First-principles data

Crystal & Symmetry & Case & expt. & Method & Remark & Result \\
\hline
MnCoNi$_2$B$_2$ & Fmm2 & - & - & DFT-PBEsol & - & net magnetization 0.40 μ_B/atom \\
face-centered cubic mercury & Fm$\bar{3}$m & - & Hg (solid, R-3m): band gap 0 eV (a metal, no gap) & DFT-PBE & doubtful & calculated energy gap 0.00 eV \\
AgCuCl$_2$ & P3m1 & +1.2% (0001) biaxial strain & - & DFT-r2SCAN & - & directionally averaged hole effective mass (harmonic mean) 1.202 m_e \\
Na$_2$CoV$_3$O$_{10}$ & Pm & - & - & PBE+U & - & lattice parameter a 5.212 Å; unit-cell parameter b 3.588 Å; length of lattice vector c 11.62 Å; cell angle beta (conventional cell) 90.30 ° \\
WMoSe2Te2 & P3m1 & +3% biaxial strain in the (0001) plane, other dimensions held & - & DFT-HSE06 & - & calculated smallest direct gap 1.319 eV \\
ordered MoS$_{0.5}$Se$_{1.5}$ & P$\bar{3}$m1 & P$\bar{3}$m1 configuration, 20% heteroatomic pairs & - & MS2 & doubtful: it includes the strain energy of another functional's geometry & formation energy per atom -0.73 eV per atom \\
RuCoSi$_4$ & R$\bar{3}$m & - & - & PET-OMat-S (machine-learned potential) & - & elastic stiffness constant C$_{44}$ 67.81 GPa \\
MoSe2 & - & sheet, +2.25% biaxial strain in its plane & - & MS2 & - & valence band maximum below the vacuum level 5.60 eV \\
TiWRuAg & P4mm & - & - & DFT-PBE & - & basal-plane ρλ 11.64 10⁻¹⁶ Ω m²; ρ$_0$ × λ (∥ c) 43.23 10⁻¹⁶ Ω m² \\
InGa$_2$N$_3$ & Cm & +3% (001) biaxial strain & - & DFT-PBEsol & - & mean atomic volume 13.2 Å³/atom \\
PbZnSeTe & R3m & - & - & DFT-r2SCAN & - & formation energy per atom -0.49 eV per atom \\
SnC$_3$O$_8$ & C2/m & - & - & DFT (LDA) & doubtful & directionally averaged hole effective mass (harmonic mean) 0.621 m_e \\
ordered Cd$_{0.5}$Zn$_{0.5}$Te & P$\bar{4}$m2 & ε_[001] = +0.8%, uniaxial & - & DFT-PBEsol & - & m$_e$* 0.07 m_e \\
HfVO$_4$ & I$\bar{4}$m2 & - & - & PBE+U & - & net magnetization 0.17 μ_B/atom \\
Hg$_2$SnSe$_2$Te & P3m1 & external pressure of 1.5 GPa & - & DFT-PBE & - & density of electronic states g(E) within roughly 0.2 eV on either side of the Fermi level 0.265 states/eV per atom \\
Nb$_3$WO$_8$ & Cmmm & external pressure of 6 GPa & - & PET-MAD-S 1.6 (machine-learned potential) & - & mean atomic volume 11.3 Å³/atom \\
C & Fd-3m & -0.75% biaxial strain in the (111) plane & unstrained C (diamond, Fd-3m): static permittivity 5.5 & DFT-PBE & - & static k value 5.8 \\
ordered Sn$_{0.5}$Ge$_{0.5}$Se & P2$_1$/m & - & - & SCAN & - & directionally averaged hole effective mass (harmonic mean) 0.242 m_e \\
HfMoO$_5$ & C2/m & ε_[100] = -2.4%, uniaxial & - & DFT-r2SCAN & without LO-TO splitting & highest Γ-point phonon frequency 986 cm^-1 \\
Mo6Cu7 & R-3m & +3% biaxial strain in the (0001) plane & - & MACE-MPA-0 (machine-learned potential) & - & mean atomic volume 13.9 Å³/atom \\
In$_6$AlBN$_8$ & P$\bar{4}$2m & - & - & GFN1-xTB (tight binding) & - & Hill shear modulus 37.50 GPa; aggregate Young's modulus Y (VRH) 99.20 GPa; elastic stiffness constant C$_{11}$ 130.9 GPa; elastic stiffness constant C$_{12}$ 71.02 GPa; elastic stiffness constant C$_{13}$ 75.01 GPa; elastic stiffness constant C$_{33}$ 134.8 GPa \\
Cd$_3$SeTe$_2$ & Imm2 & - & - & DFT-HSE06 & - & calculated smallest direct gap 1.440 eV \\
half-Heusler TaFeSb & F$\bar{4}$3m & - & - & DFT-PBE & - & bulk modulus B$_0$ 174 GPa \\
Ti$_2$HgN$_2$ & P4mm & - & - & DFT-PBEsol & - & lattice parameter a 3.881 Å; length of lattice vector c 5.300 Å; density 6.745 g/cm³; ⟨d$_{NN}$⟩ 2.053 Å; distance from mercury to the closest atom in its first coordination shell 2.307 Å; maximum distance from Hg to its first-shell neighbors 2.307 Å \\
Pb$_2$BiNbO$_6$ & Amm2 & -3% (010) biaxial strain, out-of-plane dimension fixed & - & DFT-PBE & - & directionally averaged hole effective mass (harmonic mean) 0.768 m_e; strain-induced change in total energy 11.19 meV/atom; average in-plane stress (σ$_{xx}$ + σ$_{yy}$)/2 (tensile > 0) -3.538 GPa \\
Rb3As5O9 & P31m & - & - & SevenNet-l3i5 (machine-learned potential) & - & mean atomic volume 22.0 Å³/atom \\
In$_2$ScAlN$_4$ & P3m1 & - & - & PET-MAD-S 1.6 (machine-learned potential) & without LO-TO splitting & highest Γ-point phonon frequency 765 cm^-1 \\
boron phosphide & P6$_3$/mmc & - & BP (F-43m): volume 11.68 Å³/atom (diffraction) & rev-vdW-DF2 & - & mean atomic volume 15.9 Å³/atom \\
MgSnO$_2$ & P2$_1$/m & - & - & r2SCAN+D3(BJ) & - & lattice parameter a 4.927 Å; unit-cell parameter b 3.488 Å; length of lattice vector c 7.435 Å; density 4.672 g/cm³; ⟨d$_{NN}$⟩ 2.022 Å; cell angle beta (conventional cell) 103.2 ° \\
In$_2$GaSb$_3$Se$_9$ & - & freestanding sheet & - & DFT-PBEsol & doubtful & m$_e$* 0.13 m_e \\
CaCu5-type ThNi$_5$ & - & - & - & PET-OMat-S (machine-learned potential) & without LO-TO splitting & highest Γ-point phonon frequency 312 cm^-1 \\
Hf$_2$PbSiO$_8$ & I$\bar{4}$m2 & - & - & DFT-PBE & - & formation energy per atom -2.52 eV per atom \\